With r2SCAN, we obtain for Cu3Pd3Zn2 (space group Pmmm) an atomic volume of 13.2 Å³ per atom.
Calculations on F8HgRb2 (space group C2/m) with r2SCAN yield an atomic volume of 18.5 Å³ per atom.
With r2SCAN, we obtain for AgNi6S8 (space group R-3) an atomic volume of 16.2 Å³ per atom.
Calculations on Cs6FH5 (space group C2/m) with r²SCAN+rVV10 yield an atomic volume of 30.0 Å³ per atom.
With r2SCAN, we obtain for Be2CeH8K (space group R-3m) an atomic volume of 11.1 Å³ per atom.
With r2SCAN, we obtain for Ag3Y5 (space group P4/mmm) an atomic volume of 26.3 Å³ per atom.
Calculations on Ni4YZn8 (space group I4/mmm) with r2SCAN yield an atomic volume of 13.7 Å³ per atom.
With r²SCAN+U, we obtain for MgNiSiO4 (space group Pnma) an atomic volume of 10.3 Å³ per atom.
Calculations on C15H10ClFO2S (space group P-1) with r²SCAN+rVV10 yield an atomic volume of 10.4 Å³ per atom.
Calculations on PaRuP (space group P-6m2) with r2SCAN yield an atomic volume of 18.0 Å³ per atom.
With r²SCAN+rVV10, we obtain for TlPmMgBr6 (space group P-31c) an atomic volume of 34.4 Å³ per atom.
Calculations on AgAu6Cu2 (space group C2/m) with r2SCAN yield an atomic volume of 16.3 Å³ per atom.
With r²SCAN+rVV10, we obtain for CuMgRbS2 (space group Cmme) an atomic volume of 23.7 Å³ per atom.
Calculations on AuBi2Pd5 (space group Pmma) with r2SCAN yield an atomic volume of 17.8 Å³ per atom.
Calculations on Al3Co3Si4 (space group Im-3m) with r2SCAN yield an atomic volume of 13.0 Å³ per atom.
With r2SCAN, we obtain for Au2Pd3Zr2 (space group C2/m) an atomic volume of 17.1 Å³ per atom.
With r2SCAN, we obtain for Mg3Pd2PtZn3 (space group P-62m) an atomic volume of 15.5 Å³ per atom.
Calculations on Fe3Rh2Ir6 (space group P-1) with r2SCAN yield an atomic volume of 13.7 Å³ per atom.
With r2SCAN, we obtain for AuCaGa (space group P-6m2) an atomic volume of 21.8 Å³ per atom. Experimentally, AuCaGa (Pnma) has a volume of 21.31 Å³/atom (diffraction).
Calculations on Pt6Al2B (space group Fm-3m) with r2SCAN yield an atomic volume of 14.4 Å³ per atom.
Calculations on C15H19NO4 (space group P-1) with r²SCAN+rVV10 yield an atomic volume of 8.1 Å³ per atom.
With r2SCAN, we obtain for AuHf3Pd12 (space group P4/mmm) an atomic volume of 15.8 Å³ per atom.
With r²SCAN+rVV10, we obtain for Fr3P (space group P6_3/mmc) an atomic volume of 48.0 Å³ per atom.
With r2SCAN, we obtain for PtRh (space group R-3m) an atomic volume of 14.5 Å³ per atom.
Calculations on SSn (space group R3m) with r²SCAN+rVV10 yield an atomic volume of 24.5 Å³ per atom. In experiments on SSn (Pnma), the volume is 24.54 Å³/atom (diffraction).
Calculations on AgCl2F2K2 (space group Cmce) with r2SCAN yield an atomic volume of 22.0 Å³ per atom.
With r2SCAN, we obtain for Ge2Ta2Ti (space group P4/mbm) an atomic volume of 16.2 Å³ per atom.
Calculations on Ba3O15Ta4Ti (space group Pc) with r2SCAN yield an atomic volume of 13.7 Å³ per atom.
Calculations on ErCuW2O8 (space group P2/c) with r2SCAN yield an atomic volume of 12.0 Å³ per atom.
Calculations on I3La3Ru (space group P2_1/m) with r²SCAN+rVV10 yield an atomic volume of 36.4 Å³ per atom. Experimentally, it has a volume of 36.19 Å³/atom (293 K, diffraction).
Calculations on LiNd2RbSe4 (space group Cmcm) with r²SCAN+rVV10 yield an atomic volume of 28.6 Å³ per atom.
Calculations on Y3Ru3Zn (space group Cmcm) with r2SCAN yield an atomic volume of 20.6 Å³ per atom.